Simulation summary

formula	symmetry	case	method	remark	computed bandgap energy [eV]	experiment
RuCoNiGe₆	Imm2	(110) slab, 9.8 Å thick	r²SCAN+rVV10	-	0.00	-
Mg₄ZnO₅	C2/m	(100) slab, 17.2 Å thick	DFT (PBE)	-	0.21	-
InGaSe₂	P3m1	-	r²SCAN+D3(BJ)	-	0.75	-
metacinnabar (HgS)	-	(110) slab, 4.2 Å thick	hybrid DFT (HSE06)	-	2.07	HgS (F-43m): optical gap = 0.54 eV (film, absorption edge from transmission and reflection)
CdHgS₂	Pmn2₁	-	HSE06@PBE	-	1.16	-
In₆As₃SbP₂	P31m	-	DFT (PBEsol)	-	0.00	-
2H-WSSe	-	freestanding sheet, 3-layer slab	DFT (LDA)	-	0.36	WSSe (P3m1): optical gap = 1.9 eV (film, 1 layer, 0 K, photoluminescence)
Al₂SiO₅	Cmcm	(001) slab, 13.6 Å thick	DFT (PBE)	-	4.80	bulk Al2SiO5 (Pnma): band gap = 9.1 eV (single crystal, XPS valence edge plus core-level electron energy loss onset)
MoSSe	P-3m1	sheet, 5 layers	vdW-DF-cx	-	0.31	MoSSe (Janus 1H monolayer, P3m1): optical gap = 1.75 eV (monolayer, 77 K, photoluminescence)
GaN	-	-	DFT (r2SCAN)	-	2.12	band gap = 3.4 eV (wurtzite, optical)
SrBi3	-	(111) film, about 12 Å thick, with Tl for the outermost Bi	PW91	-	0.00	-
Al₃PAs₂	P3m1	(112̄0) slab, 4.0 Å thick	PBE+D3(BJ)	-	2.05	-
Sc2AlN3	P-3m1	-	DFT (PBEsol)	-	0.32	-
In₂Ga₄Se₃S₃	Cm	freestanding sheet, 2-layer slab	HSE06@PBE	-	2.27	-
Co3Se4	C2/m	(001) surface, 5.3 Å film	DFT (PBEsol)	-	0.00	-
InGaP₂	Pmn2₁	-	PBE0@PBE	-	2.51	InGaP2 (phase not stated): band gap = 1.83 eV (p-type)
KNaTe	Pnma	(001) slab, 18.5 Å thick	DFT (LDA)	-	1.74	-
Si₂GeSn	R3m	(112̄0) slab, hydrogen-terminated film, 8.1 Å thick	DFT (PBE)	-	1.11	-
RuNiGe₂	Pmn2₁	(010) slab, 11.3 Å thick	DFT (PBEsol)	-	0.00	-
HfSe₂	-	freestanding sheet	DFT (PBEsol)	-	0.43	-
LiF	Fm-3m	-	DFT (PBE)	-	8.88	band gap = 14.2 eV
SiGe	Imm2	(010) slab, hydrogen-terminated film, 19.4 Å thick	hybrid DFT (HSE06)	-	0.98	Si0.5Ge0.5 (alloy, amorphous): optical gap = 1.45 eV (film, hydrogenated a-Si,Ge:H, about 50 at.% Ge, glow discharge, Tauc plot)
Li₂ClI	R3̄m	(112̄0) slab, 8.0 Å thick	hybrid DFT (HSE06)	-	4.89	-
Y₂O₃	R3̄c	(0001) slab, 10.1 Å thick	hybrid DFT (HSE06)	-	3.37	bulk Y2O3 (Ia-3): band gap = 5.6 eV (approximate)
rock-salt SiC	Fm3̄m	(001) slab, 16.2 Å thick	DFT (r2SCAN)	-	0.00	bulk SiC (3C): band gap = 2.3 eV (indirect; same value listed for 0 K and room temperature)
LiLa₂TaO₆	P2₁/c	(010) slab, 8.6 Å thick	HSE06@PBE	-	5.01	-
2H-WTe₂	-	freestanding sheet, 3-layer slab	optB86b-vdW	-	0.93	WTe2 (1T' monolayer, Pmn21): band gap = 0.06 eV (monolayer, film, doped, ARPES)
Sb₂SSeTe	Pm	-	PBEsol+D3(BJ)	doubtful: the gap is so narrow that the bands may be crossed or inverted	0.11	-
orthorhombic Bi2Se3	Pnma	(001) surface, 11.4 Å film	vdW-DF2	-	1.29	bulk Bi2Se3 (tetradymite type, R-3m): band gap = 0.28 eV
InGaBi2	R-3m	(11-20) surface, 4.3 Å film	DFT (r2SCAN)	-	0.00	-
Ge₃Si	Cm	-	mBJ	-	0.78	-
Sb2Se3	Pnma	-	HSE06@PBE	-	1.23	band gap = 1.2 eV (orthorhombic)